Computed values

Q: What does LDA give for As substituting for P (site 4 of 5) in Ga4AlP5 [Cm] (1 in 15)?
A: The a-axis lattice constant is 6.638 Å, the unit cell dimension b is 3.833 Å, the cell parameter along the c axis is 15.79 Å, the average of the 4 shortest interatomic distances from the doping site is 2.409 Å and the ΔV/V (per-atom volumes) is 0.778 %.

Q: What does r2SCAN give for Ga2 In1 O6 Sc1 [R3]?
A: The K0 is 206 GPa.

Task: estimate the SCAN result for a (010)-oriented Al1 As2 In2 P1 surface [Imm2] (18.7 Å thin film).
Answer: ionization potential (IP) 5.15 eV

Q: What does PBE give for a (11-20)-oriented Cu1 Ga2 N4 Si1 surface [P-6m2] (6.4 Å thin film) (remark: doubtful: it includes the strain energy of another functional's geometry)?
A: The γ_surf is 1.46 J m⁻².

Q: What does PBE+D3 give for a (010)-oriented Ba1 Ca2 F6 surface [Immm] (5.8 Å thin film) (remark: doubtful: it includes the strain energy of another functional's geometry)?
A: The γ_surf is 0.87 J m⁻².

Task: estimate the HSE03 result for a sheet of CdCl2-type CoCl2 [R-3m] (3 ML).
Answer: net magnetic moment μ 1.00 μB per atom

Task: estimate the PBE+D3(BJ) result for a sheet of BiSbS3 [R3m] (3 layers).
Answer: nearest-neighbor distance averaged over all atoms 2.736 Å, vertical distance between the top and bottom atoms 24.87 Å and average interlayer spacing 9.153 Å

Q: What does PBE+D3(BJ) give for Bi1 Sb1 Se3 [R3m]?
A: The average volume per atom is 27.2 Å³/atom.

Task: estimate the PBEsol result for C1 P2 Ta3 [R32].
Answer: ρ_calc 12.05 g/cm³, nearest-neighbor distance averaged over all atoms 2.411 Å, a-axis lattice constant 5.588 Å, cell parameter along the c axis 9.433 Å, mean nearest-neighbour (NN) distance of phosphorus for a coordination number of 6 2.470 Å and mean nearest-neighbour (NN) distance of carbon for a coordination number of 6 2.388 Å

Q: What does WC give for Se4 Ta1 V1 [Cmmm]?
A: The D(E) averaged from about 0.2 eV below to about 0.2 eV above EF is 0.710 states/eV per atom, the spin polarization P close to the Fermi level is 70.32 % and the largest single-site spin moment (m_max) is 1.510 μ_B.

Q: What does PBEsol give for ordered Hf0.75Zr0.25 [Pmm2]?
A: The a-axis lattice constant is 3.170 Å, the unit cell dimension b is 5.024 Å and the cell parameter along the c axis is 5.480 Å.

Task: estimate the PBEsol result for fcc Ir [Fm-3m].
Answer: D(E) averaged from about 0.4 eV below to about 0.4 eV above EF 0.935 states/eV per atom

Task: estimate the PBEsol result for C3 Ge1 Si3 Sn1 [P3m1].
Answer: D(E) averaged from about 0.4 eV below to about 0.4 eV above EF 0.151 states/eV per atom

Q: What does MS2 give for a neutral Cd vacancy (site 6 of 6) in Cd6Se5Te [P1] (24-atom cell) (remark: doubtful: the moment doesn't fit the electron count, so bands are partly filled on this k-mesh)?
A: The total magnetic moment per cell is 1.556 μ_B and the largest single-site spin moment (m_max) is 0.215 μ_B.

Task: estimate the r2SCAN result for Al2 In1 O6 Y1 [Imm2] (remark: doubtful: it includes the strain energy of another functional's geometry).
Answer: E_mix (ref. YAlO3 and InAlO3, both Imma) 12.55 meV per atom

Q: What does PBEsol give for B1 Fe1 [Pnma]?
A: The a-axis lattice constant is 5.319 Å, the unit cell dimension b is 2.936 Å, the cell parameter along the c axis is 3.954 Å, the ρ_calc is 7.171 g/cm³, the nearest-neighbor distance averaged over all atoms is 1.953 Å and the minimum distance between any two atoms is 1.790 Å.
Experiment gives it a = 5.505 Å (powder XRD, on the paper's own axes) and a density of 6.73 g/cm³ (orthorhombic).